First-principles data

[r2SCAN meta-GGA] Na4RuO4 (#87) (remark: the magnetic order is undecided): maximum atomic magnetic moment μ_max = 1.00 μ_B, magnetic polarization J = 0.00 T, energy of the lowest non-ferromagnetic order relative to the ferromagnetic state = 0.0 meV per magnetic atom
[r2SCAN meta-GGA] MgCu4In (#216): mean atomic volume = 14.2 Å³/atom
[r2SCAN+rVV10] β-ZrNCl: mean atomic volume = 17.3 Å³/atom; vs observed: volume = 17.29 Å³/atom (diffraction)
[HSE06 hybrid DFT] MgIn2SnN4 (#121): calculated Eg (direct) = 1.31 eV, calculated electronic band gap Eg with SOC included = 1.30 eV
[r2SCAN meta-GGA] K2Se2 (#189): magnetic moment per atom = 0.00 μB/atom
[spin-polarised G0W0 from HSE06 (with r2SCAN+U's spin-orbit coupling added)] ZnNi4O8 (#166): conduction band edge spin splitting (HSE06+G0W0 with SOC) = 0.00 eV, fundamental gap from one-shot GW on top of HSE06 including spin–orbit effects = 1.63 eV, separation between the CBM and the lowest empty d state in spin-orbit-corrected one-shot GW starting from HSE06 = 0.00 eV
[r2SCAN meta-GGA] rock-salt ScSb (Fm-3m): formation enthalpy = -1.12 eV/atom; vs observed: formation enthalpy = -224 kJ/mol (298 K, direct synthesis calorimetry)
[r2SCAN meta-GGA] Ti5Sn3 (#193): formation enthalpy = -0.39 eV/atom
[r2SCAN meta-GGA] Zr4MnCu (#97), (112)-oriented surface: electron work function = 3.76 eV
[r2SCAN meta-GGA] Cu2HgGeSe2S2 (Fmm2): mean atomic volume = 21.5 Å³/atom
[r2SCAN meta-GGA] hexagonal Li2O2 (P63/mmc): calculated Eg (direct) = 2.83 eV; vs observed: optical gap = 3.0 eV (powder, 295 K, UV/Vis diffuse reflectance)
[HSEsol] Cu2ZnSnTeSe3 (Cm): mean atomic volume = 23.9 Å³/atom
[r2SCAN meta-GGA] Co2FeAl (#225), (331)-oriented surface: surface formation energy = 2.79 J m⁻²
[HSE06 hybrid DFT] GeSe (#63): calculated band-gap energy = 0.00 eV; vs observed: GeSe (orthorhombic): band gap = 1.2 eV (approximate value)
[r2SCAN meta-GGA] KMgP (#194): crystallographic density Dx = 1.90 g/cm³, energy above the lowest-energy combination of other phases = 150 meV atom⁻¹, E_coh per atom = 2.65 eV/atom
[rev-vdW-DF2] SiAs4Te7 (P-3m1): formation enthalpy = 0.02 eV/atom
[r2SCAN meta-GGA] Ba3P6O6N8 (#147), (0001)-oriented surface: surface formation energy = 0.89 J m⁻²
[r2SCAN meta-GGA] KTlSe3 (P21/c), (120) surface: surface formation energy = 0.13 J m⁻²
[r2SCAN meta-GGA] D019 Ti3Al: energy liberated on incorporation of H2 = 1.68 eV per molecule, first-step H2 uptake by mass = 0.59 %
[r2SCAN+DMFT at 600 K with a fixed double counting, paramagnetic] Hf4NiGa (#124): gap in the paramagnetic DMFT spectral function = 0.0 eV, DMFT mass enhancement = 1.01, Sommerfeld coefficient γ per formula unit from DMFT = 14.3 mJ/(mol K²), largest DMFT instantaneous local moment m_inst along the spin quantisation axis = 1.02 μ_B, largest long-time local moment (z component, paramagnetic DMFT) = 0.04 μ_B
[r2SCAN meta-GGA] HfZr2Rh3 (#71), (114)-oriented surface: electron work function = 3.97 eV
[r2SCAN meta-GGA] Li6AgCd2 (#166), (11-20)-oriented surface: surface formation energy = 0.63 J m⁻²
[r2SCAN+U] NdVO3 (#11) (remark: 4f levels left out): relative volume change on filling with lithium = 7.7 %, average Li intercalation voltage = -0.48 V, decomposition energy after filling with lithium (negative if stable) = 117 meV atom⁻¹, lithium atoms accommodated per host formula unit = 0.5, average binding energy of interstitial Li = -0.48 eV
[r2SCAN meta-GGA] Y2TeS (#160): formation enthalpy = -1.93 eV/atom